Simulation summary

CuCNS in P6_3mc, point defect Rh(Cu), 1 of 8 replaced by hybrid DFT (HSE06) => theoretical largest E_g near the Fermi energy 2.042 eV, theoretical energy gap between occupied and unoccupied states 0.000 eV; vs experiment: undoped CuCNS (P63mc): band gap 3.6 eV
NaCaP in F-43m, (110) slab, 14.2-Å-thick slab by DFT (r2SCAN) => ionization potential (IP) 3.94 eV
W4C3 in R-3m, (11-20) slab, 4.5-Å-thick slab by hybrid DFT (HSE06) => E_vac − E_F 4.57 eV
Pb4SnSSe4 in C2/m by DFT-PBEsol => Voigt–Reuss–Hill shear modulus 30.42 GPa, modulus of elasticity (Hill average) 77.06 GPa, Poisson's ratio (Voigt–Reuss–Hill average) 0.267, longitudinal acoustic velocity (polycrystalline average) 3.490 km s⁻¹, polycrystalline transverse sound velocity 1.968 km s⁻¹, Debye temperature Θ_D from the average sound velocity 216.2 K
Sc3As2Te in P6_3/mmc, point defect P(Te), 1 of 8 replaced by hybrid DFT (HSE06) => mean density of states in a window of roughly ±0.4 eV centred on E_F 0.232 states/eV per atom
TiNi2Cu in Pmmn, (100) surface, 4.2 Å film by HSE12s (remark: doubtful: it includes the strain energy of another functional's geometry) => surface energy 1.97 J m-2
SrIr2In2 in I4/mmm, (100) slab, 9.0-Å-thick slab by DFT-PBEsol (remark: doubtful) => mean density of states in a window of roughly ±0.2 eV centred on E_F 0.486 states/eV per atom
LiO2 in Pa-3, (001) surface, 9.6 Å film by hybrid DFT (HSE06) (remark: doubtful: the cells may be in different spin or electronic states, so their differences needn't come from the stated change) => theoretical bandgap 1.78 eV
BaTiO3 in Amm2, Ir substituting for Ti, 1 in 6 by DFT-PBEsol => cell length a 3.972 Å, lattice constant b 5.616 Å, lattice constant c 5.619 Å, average of the 6 shortest interatomic distances from the doping site 2.002 Å, volume change per atom -1.210 %
PdSn4 in P4/nbm, (100) slab, 12.9-Å-thick slab by DFT-PBEsol => mean density of states in a window of roughly ±0.2 eV centred on E_F 0.562 states/eV per atom
MgY2GeO6 in R-3 by PBEsol+SOC => theoretical largest E_g near the Fermi energy 4.944 eV, theoretical energy gap between occupied and unoccupied states 4.944 eV
HfZrSnS6 in R3 by r2SCAN+D3(BJ) => ΔH_f -1.40 eV/atom
VTeI in P2_1/m, nanosheet, thickness 1 layer by MVS => CBM depth below vacuum 4.77 eV
SrMg2Rh in Cmcm, (001) slab, 8.0-Å-thick slab by DFT (r2SCAN) => mean density of states in a window of roughly ±0.2 eV centred on E_F 0.538 states/eV per atom
V5W4Cr in P4/mmm, (110) slab, 6.4-Å-thick slab by DFT-PBEsol => theoretical bandgap 0.00 eV
BeZn3SeTe3 in Cm, (010) slab, 10.3-Å-thick slab by PBEsol+D3(BJ) => CBM depth below vacuum 3.49 eV
FeCo4Pt5 in Pmmm by DFT-PBEsol => theoretical bandgap 0.00 eV
In2SnTeO8 in Cmmm, (010) slab, 7.0-Å-thick slab by HSE12s+SOC => ionization potential (IP) 9.14 eV
LiZn2AlO4 in I-42m, Pb substituting for Al, 1 in 5 by DFT (r2SCAN) => cell length a 4.500 Å, lattice constant c 8.898 Å, average of the 4 shortest interatomic distances from the doping site 2.189 Å, volume change per atom 3.355 %
Hf2NbC3 in P-3m1 by r2SCAN+SOC => mean density of states in a window of roughly ±0.2 eV centred on E_F 0.248 states/eV per atom
Ca2MgCoS4 in Pmm2 by hybrid DFT (HSE06) => magnetization M 0.37 Bohr magnetons per atom
TiTa2NbC4 in P4mm, point defect Sc(Ta) (site 1 of 2), 1 of 8 replaced by optPBE-vdW (remark: doubtful) => substitution energy E_sub -0.68 eV
Ni7Sn in P-6m2, neutral Ni vacancy (site 3 of 3), 24-atom cell by PBEsol+DMFT => largest paramagnetic-state d-shell local moment at long times 0.392 μB, largest unscreened (instantaneous) d-shell local moment 1.050 μB
Rb2Pd3S4 in Fddd, (010) slab, 10.7-Å-thick slab by WC (remark: doubtful: it includes the strain energy of another functional's geometry) => surface energy 0.82 J m-2
WMoS3Te in Cm, sheet, 2 layers by r2SCAN+D3(BJ) => cleavage energy 0.51 J m-2
Sn2GeSi in P-3m1 by r2SCAN+SOC (remark: doubtful: it includes the strain energy of another functional's geometry) => ΔH_f 0.21 eV/atom
Nb2GaC in R-3m, (11-20) slab, 9.4-Å-thick slab by DFT-PBEsol => E_vac − E_F 3.66 eV
Pd5Au7 in C2/m, (100) slab, 19.3-Å-thick slab by DFT (r2SCAN) => theoretical bandgap 0.00 eV
HfZr2Zn3 in P4/mmm by PET-OMat-S (machine-learned potential) => K_0 108 GPa
Cu2SiO3 in Cmc21, (110) surface, 4.7 Å film by GW (G0W0 from PBEsol) => theoretical bandgap 3.53 eV
W6Se3S in Amm2 by hybrid DFT (HSE06) => mean density of states in a window of roughly ±0.4 eV centred on E_F 0.660 states/eV per atom
TlCr5Se8 in C2/m, neutral point defect Va(Se) (site 4 of 4), 28-atom cell, μ_i = μ_i(pure element) by hybrid DFT (HSE06) (remark: doubtful: it includes the strain energy of another functional's geometry) => E_form 1.86 eV